Zr2Ti2Cu3 (P6/mmm) was studied in PBEsol with the coupling to phonons, where its Sommerfeld coefficient γ equals 33.67 mJ/(mol K²). Within r2SCAN meta-GGA, orthorhombic Ir1 Li1 O3 (Pmma) is found to have a volume of 10.3 Å³ per atom. orthorhombic Ca1 F6 Pb2 (Immm) was studied in r2SCAN meta-GGA, where its magnetic moment equals 0.00 μB per atom. tetragonal Al1 Te2 Tl1 (I4/mcm) was studied in r2SCAN+rVV10, where its calculated least direct gap equals 0.88 eV. Within DFT (PBEsol), rhombohedral Be4 Ni5 Si3 (R-3m) is found to have a formation energy of -0.52 eV per atom. Within optB86b-vdW, orthorhombic Br2 O1 Os1 (Immm) (remark: the magnetic order is undecided) is found to have a largest atomic moment of 0.16 μB, a magnetisation of 0.00 T, a size of the spin polarisation at Fermi level of 0.0 % and a lead of parallel spins over the best other order of -3 meV per magnetic atom. orthorhombic Cl4 Hf1 Ti1 (Pmn2$_{1}$) was studied in r2SCAN+D4, where its formation energy equals -1.83 eV per atom. orthorhombic Ge1 Sn1 Yb1 (Cmcm) was studied in phonons alone in r2SCAN, at 300 K, where its mean free path of electrons at 300 K in r2SCAN equals 5.5 nm. orthorhombic B2 Nb1 Os1 (Amm2) was studied in r2SCAN meta-GGA, where its magnetic moment equals 0.00 μB per atom. Within r2SCAN+U, triclinic Cu1 F6 Fe1 Li2 (P1) is found to have a density of 3.90 g/cm³ and an energy above competing phases of 38 meV/atom. Measurements on WS2 (R3m) find a volume of 17.74 Å³/atom (diffraction). Within r2SCAN+D4, hexagonal tungsten(IV) sulfide (P-6m2) is found to have a volume of 19.9 Å³ per atom. tetragonal lead(II) titanate (P4mm) was studied in DD-r2SCANH with spin-orbit coupling, where its excess of the least direct gap over the band gap by DD-r2SCANH equals 0.65 eV. orthorhombic Cu1 Hg1 I1 Se1 (Pna2$_{1}$) was studied in HSE06 hybrid DFT, where its calculated least direct gap equals 1.59 eV. trigonal O6 Sn2 Zr1 (P-31m) was studied in HSE06 hybrid DFT, where its calculated least direct gap equals 5.02 eV. Within HSE06 hybrid DFT, NaSi2N3 (Imm2) is found to have a formation energy of -1.01 eV per atom. monoclinic S1 Si1 Te1 (Cc) was studied in r2SCAN+rVV10, where its electron effective mass equals 0.73 electron masses. Within r2SCAN+rVV10, rhombohedral Ir1 Pt1 Te3 (R-3m) is found to have a highest plasma frequency of any direction of 5.09 eV and a mean plasma frequency within the layers of 5.09 eV. Within DFT (PBEsol), orthorhombic Al1 Mo1 Nb2 Zr2 (Ama2) is found to have a magnetic moment of 0.00 μB per atom. Within r2SCAN meta-GGA, K5Pd2As2 (Cmcm) is found to have a lowest plasma frequency of any direction of 0.32 eV, a highest plasma frequency of any direction of 2.46 eV, a root-mean-square Fermi velocity of 2.63 10⁵ m/s, a resistivity times mean free path of 70.6 10⁻¹⁶ Ω m², a resistivity times mean free path, along the best axis of 28.1 10⁻¹⁶ Ω m² and a resistivity times mean free path, along the worst axis of 861.6 10⁻¹⁶ Ω m². tetragonal Ge1 La1 N1 Ni1 (P4/nmm) was studied in r2SCAN meta-GGA, where its formation energy equals -0.97 eV per atom. Within r2SCAN meta-GGA, hexagonal Os1 Sb2 Zr6 (P-62m) is found to have a phonon-limited resistivity at 300 K along the best direction in r2SCAN of 74.09 μΩ cm, a ratio of the highest to the lowest resistivity by direction in r2SCAN of 4.23, a phonon-limited resistivity at 77 K by Ziman's formula in r2SCAN of 32.15 μΩ cm, a rise of the phonon-limited resistivity with temperature at 300 K in r2SCAN of 0.344 % per K, a Drude lifetime of the electrons at 300 K in r2SCAN of 3.4 fs and a plasma energy in r2SCAN of 3.07 eV. Within linear response in r2SCAN, rhombohedral Ca1 N5 Ti4 (R-3m) is found to have an electron-phonon coupling λ of 0.76. hexagonal Cs2 Pd1 Sn6 (P-62m) was studied in r2SCAN+rVV10, where its density equals 5.54 g/cm³, its energy above competing phases equals 113 meV/atom, its cohesive energy equals 3.22 eV/atom and its states at Fermi level equals 0.72 per eV per atom. Within HSE06 hybrid DFT, tetragonal As2 Be1 Ge1 (I-42d) is found to have a volume of 19.7 Å³ per atom. Within r2SCAN meta-GGA, CoP2 (P21/c) (temperature: 300) is found to have a lattice thermal conductivity in its best direction at 300 K by the Boltzmann equation in r2SCAN of 64.68 W/(m K), a lattice thermal conductivity in r2SCAN at 300 K in the worst direction of 45.35 W/(m K), a ratio of the lattice thermal conductivity in r2SCAN at 300 K in the best direction to that in the worst of 1.4, a mean lattice thermal conductivity with one isotope of each element at 300 K by the Boltzmann equation in r2SCAN of 57.19 W/(m K), a mean width of the phonons, as a share of their frequency, in r2SCAN at 300 K of 0.2 % and a share of the heat-carrying phonons' scattering that is by four-phonon collisions at 300 K by the Boltzmann equation in r2SCAN of 4 %. tiemannite (mercury(II) selenide) (temperature: 300, doping: 20) was studied in scattering in proportion to the density of states in PBEsol with spin-orbit coupling, where its Seebeck coefficient with 10²⁰ electrons per cm³ at 300 K, with scattering in proportion to the density of states equals -12 μV/K and its Seebeck coefficient with 10²⁰ holes per cm³ at 300 K, with scattering in proportion to the density of states equals 46 μV/K. In experiments on NaAl11O17 (P63/mmc), the band gap is 6.0 eV (β-alumina). hexagonal sodium β-alumina (P6$_{3}$/mmc) was studied in HSE06 hybrid DFT, where its calculated band gap equals 6.47 eV. Within HSE06 hybrid DFT, trigonal Cl9 Cs3 Ge1 Mn2 (P-3m1) is found to have a calculated band gap of 3.81 eV. Within r2SCAN meta-GGA, tetragonal Lu1 Os2 Si2 (I4/mmm) is found to have a width of the hyperbolic range of photon energy of 0.00 eV, a chroma C* of 3, a lightness L* of 67, a redness a* of 3, a yellowness b* of 1 and a least plasma energy over polarisations of 4.48 eV. Within rev-vdW-DF2, cubic carbon tet (I-43m) is found to have a density of 1.88 g/cm³. Within r2SCAN+rVV10, orthorhombic Cl1 I1 Sn1 (Pnma) is found to have an energy above competing phases of -18 meV/atom. tetragonal In1 Pd2 Tb2 (P4/mbm) was studied in a learned potential, at 300 K with vibrations, on a structure that the potential relaxed and DFT didn't, where its volume at 300 K with vibrations by a learned potential equals 21.86 Å³ per atom.